First-principles data

Task: estimate the r2SCAN meta-GGA result for C40 VSi2 in P6222.
Answer: incompressibility 188 GPa
When it is measured, the bulk modulus is 167.2 GPa (single crystal, Hill average of measured single-crystal elastic constants).

Task: estimate the r2SCAN+U result for Mn2MoO6 in P42/mnm, #136.
Answer: highest magnetic moment on any atom 3.34 μB, magnetic polarization J 0.00 T and E(lowest non-FM order) − E(FM) -9 meV per magnetic atom

Task: estimate the r2SCAN meta-GGA result for PtGaAlO5 in P-1, #2.
Answer: density 7.98 g/cm3 and cohesive energy of the solid 5.16 eV atom⁻¹

Q: What does r2SCAN+rVV10 give for BiAl3O6 in Pcca, #54?
A: The mean atomic volume is 10.3 Å^3/atom.

Q: What does r2SCAN meta-GGA give for the Fe5Ta3O15 (111) surface in C2/c, #15?
A: The ionization energy is 6.48 eV.

Task: estimate the r2SCAN+U+rVV10 result for Fe4SiCl12F4 in F-43m.
Answer: highest magnetic moment on any atom 4.02 μB, magnetic polarization J 0.00 T and E(lowest non-FM order) − E(FM) -105 meV per magnetic atom

Q: What does r2SCAN+rVV10 give for Ti2Nb7WSe14S2 in P-6m2 (remark: the magnetic order is undecided)?
A: The highest magnetic moment on any atom is 0.74 μB, the magnetic polarization J is 0.04 T, the spin polarization ratio at the Fermi energy (absolute value) is 40 % and the E(lowest non-FM order) − E(FM) is 2 meV per magnetic atom.

Task: estimate the r2SCAN meta-GGA result for D019 Mn3Ga.
Answer: shear modulus μ 62 GPa and modulus of elasticity 149 GPa

Q: What does r2SCAN+rVV10 give for Bi2Cu2Se5 in P-3m1, #164?
A: The mean atomic volume is 24.8 Å^3/atom.

Q: What does r2SCAN meta-GGA give for Ca4SiO2 in P4/nmm, #129?
A: The calculated minimum direct energy gap is 0.26 eV.

Q: What does r2SCAN meta-GGA give for AlBN2 in Cmc21?
A: The mean atomic volume is 9.6 Å^3/atom.

Task: estimate the r2SCAN meta-GGA result for LaAlO3 in Cmcm.
Answer: shear modulus μ 61 GPa and modulus of elasticity 160 GPa